Calculated properties

* rhombohedral MnTlF6 in R-3: PBEsol+U largest spin moment on one atom 3.243 μB
* hexagonal CrV2C6 in P6/mmm, with the lattice vectors of V2CrB6: PBEsol (remark: doubtful) largest spin moment on one atom 1.144 μB
* magnesiochromite (magnesium chromite): MGGAC (remark: not the ground state) largest spin moment on one atom 2.888 μB; vs observed: ordered moment = 2.63 μB (for Cr, 4.2 K)
* rhombohedral Bi2FeSrO6 in R3, uud spin arrangement: HSE06 largest spin moment on one atom 4.178 μB
* monoclinic Sn2VSe6 in C2/m, +3% uniaxial deformation along [010]: N12-SX largest spin moment on one atom 1.276 μB
* rhombohedral NbCr3Ag2S8 in R-3m, uud spin arrangement: PBEsol largest spin moment on one atom 2.686 μB, energy relative to the parallel start 20.86 meV per Cr atom, density of states within about 0.4 eV of the Fermi level 0.346 states/eV per atom, spin polarisation near the Fermi level 18.66 %
* orthorhombic CrFBr2 in Immm: HSE12 largest spin moment on one atom 2.999 μB
* tetragonal NiLiNaCsO2 in I-4m2: HSE06 largest spin moment on one atom 0.825 μB
* C12H14MnN4O14 in P-1, at 1 GPa: r2SCAN+rVV10 largest spin moment on one atom 3.980 μB
* cubic NbCrBa2O6 in Fm-3m: WC (remark: not the ground state) largest spin moment on one atom 2.534 μB, magnetocrystalline anisotropy (positive for an easy axis) 0.000 meV/atom, magnetocrystalline anisotropy per volume (positive for an easy axis) 0.000 MJ/m³, orbital moment of the most magnetic element -0.043 μB
* rhombohedral CrCaBr6 in R-3: r2SCAN (remark: doubtful: two programs disagree under PBEsol) largest spin moment on one atom 2.819 μB
* cubic AlCoMn2 in F-43m, +0.75% biaxial strain parallel to (110): HSE06 largest spin moment on one atom 3.744 μB
* V2OH2F2 in C2/c, +2.4% shear strain between [010] and [001]: HSE06 largest spin moment on one atom 1.570 μB, energy relative to the unstrained cell 1.412 meV/atom, shear stress 1.706 GPa
* orthorhombic CdErCsTe3 in Cmcm, +1.5% uniaxial deformation along [001]: HSE06 largest spin moment on one atom 3.004 μB
* RbRuO3 in P21/c: HSE06 (remark: not the ground state; doubtful) largest spin moment on one atom 0.650 μB
* MgMn3SeTe3 in Amm2, on the lattice of MgZn3SeTe3: HSE06 largest spin moment on one atom 4.530 μB
* hexagonal AlMnLa3S7 in P63, (0001)-layered antiferromagnetic order: LDA+U largest spin moment on one atom 4.391 μB
* SeO4 in C2/c: MVS (remark: not the ground state) largest spin moment on one atom 0.491 μB
* trigonal MnN2Se2 in P-3m1, +1.5% biaxial strain parallel to (0001): HSE06 largest spin moment on one atom 3.712 μB
* K3MnCl5 in I4/mcm, spins ferromagnetic: HISS largest spin moment on one atom 4.481 μB
* trigonal ZnCoSr2O2Se2 in P3m1: PBEsol+SOC largest spin moment on one atom 2.308 μB, largest orbital moment on one atom, in size 0.160 μB
* orthorhombic chromium diarsenide in Pnnm, AFM ↑↓↑↓: HSE06 largest spin moment on one atom 2.125 μB
* tetragonal SnMnSr in P4/nmm, under 0.5 GPa: PBEsol largest spin moment on one atom 3.598 μB
* trigonal CrCdKBr6 in P312, -0.5% biaxial strain parallel to (0001): DD-PBE0 largest spin moment on one atom 3.049 μB
* triclinic WFeCl7 in P1: TPSSh largest spin moment on one atom 3.524 μB
* tetragonal MnCs2F5 in P4/mmm, under biaxial strain of +1.5% in the (001) plane, other dimensions fixed: PBEsol (remark: not the ground state) largest spin moment on one atom 3.645 μB, magnetocrystalline anisotropy (positive for an easy axis) 0.130 meV/atom, magnetocrystalline anisotropy per volume (positive for an easy axis) 0.958 MJ/m³, orbital moment of the most magnetic element -0.033 μB, energy relative to the unstrained cell 0.347 meV/atom, mean in-plane stress, positive in tension 0.604 GPa
* A-type dicerium trioxide: HSE06 (remark: doubtful: the run may have ended in a false, metastable or unconverged electronic or spin state) largest spin moment on one atom 0.964 μB
* Mn2TaNbO8 in P2: PBEsol largest spin moment on one atom 3.563 μB
* rhombohedral WMn3O6 in R-3, uniaxially strained by -1.5% along [11-20], zero transverse strain: Hartree-Fock (remark: not the ground state) largest spin moment on one atom 4.726 μB; vs observed: unstrained WMn3O6 (Ni3TeO6-type, R3): ordered moment = 4.2 μB (for Mn, 5 K, neutron powder diffraction)
* orthorhombic vanadium monotelluride in Cmcm, +2.4% uniaxial deformation along [100]: r2SCAN largest spin moment on one atom 2.258 μB
* LiLa2RuO6 in P21/c: r2SCAN+rVV10 largest spin moment on one atom 2.013 μB, median energy of the optical transitions 6.660 eV; vs observed: ordered moment = 2.2 μB (for Ru, give or take 0.2, by neutron diffraction)
* monoclinic ZrMnLi2Se4 in P2/m, (001)-layered antiferromagnetic order: HSE06 largest spin moment on one atom 4.492 μB